First-principles data

At the DFT-r2SCAN level, rock-salt CrTe shows a theoretical VBM–CBM gap of 0.00 eV. In the lab, CrTe (B8_1 (NiAs type), P63/mmc) shows a band gap of 0 eV (metallic, no gap). At the DFT-HSE06 level, VCoSi in F-43m shows a theoretical VBM–CBM gap of 1.52 eV. At the DFT-HSE06 level, Pt$_{3}$CaO$_{7}$ in R$\bar{3}$, rhombohedral shows a theoretical VBM–CBM gap of 2.94 eV. According to DFT-r2SCAN, PtAsP in P2$_{1}$3, cubic has a theoretical VBM–CBM gap of 0.81 eV. According to DFT-HSE06, Ga$_{2}$CaO$_{4}$ in R$\bar{3}$m, rhombohedral has a theoretical VBM–CBM gap of 3.34 eV. According to DFT-HSE06, SrYTiN3 in C2/c has a theoretical VBM–CBM gap of 3.00 eV. According to DFT-r2SCAN, Zn$_{3}$Pd in I4/mmm, tetragonal has a theoretical VBM–CBM gap of 0.00 eV. According to DD-RSH-CAM with spin-orbit coupling, ZnGe$_{4}$Te$_{5}$ in P3m1, trigonal has a theoretical VBM–CBM gap of 0.80 eV. At the DFT-HSE06 level, CuCoLi$_{4}$N$_{2}$ in P6/mmm, hexagonal shows a theoretical VBM–CBM gap of 0.60 eV. At the r2SCAN+rVV10 level, Ga$_{3}$InS$_{5}$ in P2$_{1}$, monoclinic shows a theoretical VBM–CBM gap of 1.78 eV. At the DFT-r2SCAN level, CsNaCaI4 in Pnma shows a theoretical VBM–CBM gap of 3.82 eV. At the DFT-HSE06 level, cubic RuTe$_{2}$ shows a theoretical VBM–CBM gap of 0.74 eV. When it is measured, the band gap is 0.39 eV (single crystal, optical absorption). According to DD-r2SCANH with spin-orbit coupling, Pt$_{3}$Mg$_{2}$O$_{8}$ in P6$_{3}$mc, hexagonal has a theoretical VBM–CBM gap of 3.26 eV. At the DFT-HSE06 level, BaGeAs$_{2}$O$_{6}$ in R$\bar{3}$, rhombohedral shows a theoretical VBM–CBM gap of 4.06 eV. At the r2SCAN+rVV10 level, CuNOF$_{4}$ in P2$_{1}$/m, monoclinic shows a theoretical VBM–CBM gap of 1.49 eV. According to DFT-r2SCAN, Al$_{8}$BeZn$_{3}$O$_{16}$ in P$\bar{4}$m2, tetragonal has a theoretical VBM–CBM gap of 5.19 eV. According to DFT-r2SCAN, Ca in I4/mmm, tetragonal has a theoretical VBM–CBM gap of 0.00 eV. When Ca (phase not stated) is measured, the band gap is 0 eV (metallic, no gap). According to HSE06+D3, Bi$_{2}$PbTe$_{4}$ in R$\bar{3}$m, rhombohedral has a theoretical VBM–CBM gap of 0.88 eV. When Bi2PbTe4 (R-3m) is measured, the band gap is 0.23 eV (an indirect gap, at 17 K, by angle-resolved photoemission, on a single crystal). At the DFT-HSE06 level, PdPtTeSe in P42212 shows a theoretical VBM–CBM gap of 0.64 eV. According to DFT-HSE06, Sb$_{2}$TeSe$_{2}$ in R$\bar{3}$m, rhombohedral has a theoretical VBM–CBM gap of 0.73 eV. According to rev-vdW-DF2, WSi$_{2}$As$_{2}$P$_{2}$ in R3m, rhombohedral has a theoretical VBM–CBM gap of 0.39 eV. At the DFT-HSE06 level, Pb2TiVO6 in I4mm shows a theoretical VBM–CBM gap of 3.33 eV. According to DD-r2SCANH with spin-orbit coupling, SnZr$_{3}$O$_{8}$ in Pmmm, orthorhombic has a theoretical VBM–CBM gap of 5.06 eV. According to r2SCAN+rVV10, PtPbS in P2$_{1}$3, cubic has a theoretical VBM–CBM gap of 0.24 eV.